Calculated properties

formula & symmetry & system & theory & average volume per atom [Å3/atom] & measured \\
\hline
cubic La$_2$NiZn & Fm$\bar{3}$m & - & PET-OMat-S (machine-learned potential) & 24.4 & - \\
anti-ThCr2Si2-type La$_2$BiO$_2$ & - & +1.6% isotropic strain within the (001) plane & HSE06 hybrid DFT & 24.1 & - \\
C54 RuAl$_2$ & - & -1% isotropic strain within the (100) plane & rev-vdW-DF2 & 13.8 & - \\
tetragonal KNaMg$_2$As$_2$ & P4mm & - & optB88-vdW & 25.2 & - \\
BaCoAsO6 & P312 & - & SOGGA & 13.2 & - \\
rhombohedral NbS$_2$ & R$\bar{3}$m & under 0.5 GPa & BEEF-vdW & 20.8 & - \\
Sr2Ag3In & Cm & at 1 GPa & rev-vdW-DF2 & 26.1 & - \\
tetragonal TiTa$_2$Nb$_3$ & P4/mmm & under uniaxial strain of +1.5% in the [110] direction & OFR2 & 17.6 & - \\
orthorhombic NaBiZr$_2$O$_6$ & Imm2 & - & SCAN+rVV10 & 13.3 & - \\
hexagonal Nb$_5$Zn & P$\bar{6}$2m & - & PET-MAD-S 1.6 (machine-learned potential) & 17.9 & - \\
tetragonal Na$_2$SbO$_3$F & I4mm & - & AM05 & 13.3 & - \\
15R-ZnS & R3m & +3% isotropic strain within the (0001) plane & DFT (PBEsol) & 20.0 & unstrained ZnS (15-layer polytype, R3m): volume = 19.85 Å³/atom (diffraction) \\